Calculated properties

- Ga2InLuO6 in #146, biaxial ε∥ = -1.6%, (0001) plane: PBEsol a-axis lattice constant 5.163 Å, length of lattice vector c 14.41 Å, density 7.863 g/cc, average nearest-neighbor distance 1.976 Å, shortest Lu–neighbor distance in the first coordination shell 2.114 Å, longest Lu–neighbour distance in the first coordination sphere 2.265 Å
- SnHgSeTe in Pmm2, -1% uniaxial strain along [001]: r2SCAN a-axis lattice constant 4.443 Å, lattice constant b 5.778 Å, length of lattice vector c 4.515 Å, density 7.534 g/cc, average nearest-neighbor distance 2.843 Å, shortest Sn–neighbor distance in the first coordination shell 2.889 Å
- LiPbCoF6 in P321: PBE+U a-axis lattice constant 9.105 Å, length of lattice vector c 5.303 Å
- Al2InAs3 in #21, +1.6% uniaxial deformation along [010]: PBEsol a-axis lattice constant 5.780 Å, lattice constant b 17.70 Å, length of lattice vector c 5.777 Å, density 4.424 g/cc, average nearest-neighbor distance 2.495 Å, shortest Al–neighbor distance in the first coordination shell 2.469 Å
- NaCuS in P4/nmm: PBEsol a-axis lattice constant 3.862 Å, length of lattice vector c 6.590 Å, density 4.006 g/cc, average nearest-neighbor distance 2.557 Å, shortest S–neighbor distance in the first coordination shell 2.407 Å, longest S–neighbour distance in the first coordination sphere 2.407 Å
- SrCuO2 in Cmcm, -1% biaxial strain in the (001) plane: PBE a-axis lattice constant 3.613 Å, lattice constant b 16.03 Å, length of lattice vector c 4.015 Å, density 5.230 g/cc, average nearest-neighbor distance 2.032 Å, shortest O–neighbor distance in the first coordination shell 1.892 Å [observed: SrCuO2 (orthorhombic, zigzag Cu-O chains, Cmcm): a = 3.574, b = 16.332, c = 3.911 Å (powder X-ray diffraction, on the paper's own axes); unstrained SrCuO2 (Cmcm): density = 5.32 g/cm³ (single crystal, X-ray density)]
- NiIrSi2 in #25, biaxial ε∥ = -1%, (001) plane: PBEsol a-axis lattice constant 2.877 Å, lattice constant b 3.436 Å, length of lattice vector c 4.973 Å, density 10.37 g/cc, average nearest-neighbor distance 2.350 Å, shortest Ni–neighbor distance in the first coordination shell 2.301 Å
- Ga5InSe4S2 in #8, biaxial ε∥ = +3.6%, (100) plane: PBE+D3(BJ) a-axis lattice constant 15.89 Å, lattice constant b 3.902 Å, length of lattice vector c 12.24 Å, density 4.677 g/cc, average nearest-neighbor distance 2.438 Å, shortest In–neighbor distance in the first coordination shell 2.530 Å
- Al2Sc3N5 in #166, -0.5% uniaxial deformation along [0001]: PBEsol a-axis lattice constant 3.056 Å, length of lattice vector c 37.15 Å, density 4.292 g/cc, average nearest-neighbor distance 2.143 Å, shortest Al–neighbor distance in the first coordination shell 2.087 Å, longest Al–neighbour distance in the first coordination sphere 2.108 Å
- NbTiO4 in #31, biaxial ε∥ = -1.2%, (100) plane: PBEsol a-axis lattice constant 2.975 Å, lattice constant b 9.355 Å, length of lattice vector c 4.680 Å, density 5.222 g/cc, average nearest-neighbor distance 1.960 Å, shortest O–neighbor distance in the first coordination shell 1.929 Å
- MnBa2F6 in #64: PBE+U a-axis lattice constant 17.90 Å, lattice constant b 6.104 Å, length of lattice vector c 6.101 Å
- Ni3CoSi8 in #123: LDA a-axis lattice constant 3.781 Å, length of lattice vector c 10.59 Å, density 5.045 g/cc, average nearest-neighbor distance 2.294 Å
- Fe3Co in R-3m: LDA a-axis lattice constant 7.791 Å, length of lattice vector c 2.395 Å, density 8.961 g/cc, average nearest-neighbor distance 2.387 Å
- GeSi2N4 in #9: PBE a-axis lattice constant 6.581 Å, lattice constant b 9.398 Å, length of lattice vector c 5.724 Å, density 4.232 g/cc, average nearest-neighbor distance 1.763 Å, conventional unit cell angle β 125.0 deg
- IrPdNi2Si4 in Pm: PBEsol a-axis lattice constant 5.257 Å, lattice constant b 3.401 Å, length of lattice vector c 5.897 Å, density 8.320 g/cc, average nearest-neighbor distance 2.330 Å, conventional unit cell angle β 90.27 deg
- NiRuSi4 in #166: PBEsol a-axis lattice constant 3.861 Å, length of lattice vector c 19.38 Å, density 5.416 g/cc, average nearest-neighbor distance 2.352 Å
- GeSiO4 in #18: PBEsol a-axis lattice constant 4.198 Å, lattice constant b 4.645 Å, length of lattice vector c 5.205 Å, density 5.389 g/cc, average nearest-neighbor distance 1.807 Å, shortest O–neighbor distance in the first coordination shell 1.780 Å
- Pb2GeSe3 in #164, P-3m1 configuration, 33% heteroatomic pairs: PBEsol a-axis lattice constant 4.172 Å, length of lattice vector c 10.34 Å, density 7.711 g/cc, average nearest-neighbor distance 2.929 Å
- Al3B5C in #38: PBE a-axis lattice constant 3.503 Å, lattice constant b 2.930 Å, length of lattice vector c 15.26 Å, density 3.116 g/cc, average nearest-neighbor distance 1.914 Å, shortest Al–neighbor distance in the first coordination shell 2.349 Å
- Ga2Tl2SeTe3 in #42, +0.75% uniaxial deformation along [100]: PBEsol a-axis lattice constant 6.710 Å, lattice constant b 11.59 Å, length of lattice vector c 11.73 Å, density 7.356 g/cc, average nearest-neighbor distance 2.757 Å, shortest Tl–neighbor distance in the first coordination shell 3.355 Å
- Hf3ZrS4Se4 in P3m1, +2.4% biaxial strain in the (0001) plane: PBE+D3(BJ) a-axis lattice constant 7.505 Å, length of lattice vector c 5.853 Å, density 6.228 g/cc, average nearest-neighbor distance 2.598 Å, shortest Hf–neighbor distance in the first coordination shell 2.550 Å, longest Hf–neighbour distance in the first coordination sphere 2.690 Å
- MoNbZrN3 in #11, +1% uniaxial deformation along [001]: PBEsol a-axis lattice constant 5.134 Å, lattice constant b 5.513 Å, length of lattice vector c 5.208 Å, density 8.387 g/cc, average nearest-neighbor distance 2.176 Å, shortest N–neighbor distance in the first coordination shell 2.155 Å
- TiZrN2 in #10: PBEsol a-axis lattice constant 5.373 Å, lattice constant b 3.105 Å, length of lattice vector c 10.30 Å, density 6.554 g/cc, average nearest-neighbor distance 2.168 Å, conventional unit cell angle β 99.95 deg
- Co2Fe3 in #139: PBEsol a-axis lattice constant 2.798 Å, length of lattice vector c 14.04 Å, density 8.623 g/cc, average nearest-neighbor distance 2.423 Å, shortest Co–neighbor distance in the first coordination shell 2.421 Å, longest Co–neighbour distance in the first coordination sphere 2.425 Å
- In2TeS in Fmmm, -0.8% uniaxial strain along [001]: r2SCAN a-axis lattice constant 6.993 Å, lattice constant b 11.78 Å, length of lattice vector c 11.67 Å, density 5.380 g/cc, average nearest-neighbor distance 2.830 Å, shortest S–neighbor distance in the first coordination shell 2.504 Å
- AuPd in #166: r2SCAN a-axis lattice constant 2.852 Å, length of lattice vector c 13.83 Å, density 15.52 g/cc, average nearest-neighbor distance 2.832 Å
- YLuO3 in #156, biaxial ε∥ = +1%, (0001) plane: PBEsol a-axis lattice constant 3.619 Å, length of lattice vector c 5.653 Å, density 8.077 g/cc, average nearest-neighbor distance 2.234 Å, shortest Lu–neighbor distance in the first coordination shell 2.149 Å, (0001) out-of-plane strain -1.107 %
- W2CrBa4O12 in #166: PBE+U a-axis lattice constant 5.740 Å, length of lattice vector c 28.19 Å
- TaBiBa2O6 in #123, under an applied pressure of 16 GPa: PBE a-axis lattice constant 4.176 Å, length of lattice vector c 8.354 Å, density 8.668 g/cc, average nearest-neighbor distance 2.208 Å, shortest O–neighbor distance in the first coordination shell 1.911 Å, longest O–neighbour distance in the first coordination sphere 2.088 Å
- Ga2Al3P4As in R3m: PBE a-axis lattice constant 3.925 Å, length of lattice vector c 48.09 Å, density 3.254 g/cc, average nearest-neighbor distance 2.392 Å
- PtMnTe2 in #164: PBE a-axis lattice constant 4.311 Å, length of lattice vector c 5.541 Å, density 9.408 g/cc, average nearest-neighbor distance 2.801 Å
- α-MnSO4, +2.4% uniaxial deformation along [010]: PBE a-axis lattice constant 5.296 Å, lattice constant b 8.373 Å, length of lattice vector c 6.884 Å, density 3.285 g/cc, average nearest-neighbor distance 1.593 Å, shortest S–neighbor distance in the first coordination shell 1.473 Å [observed: MnSO4 (Cmcm): a = 5.267, b = 8.046, c = 6.848 Å (diffraction, on the paper's own axes); unstrained MnSO4 (α, Cmcm): density = 3.47 g/cm³ (X-ray density, from lattice constants)]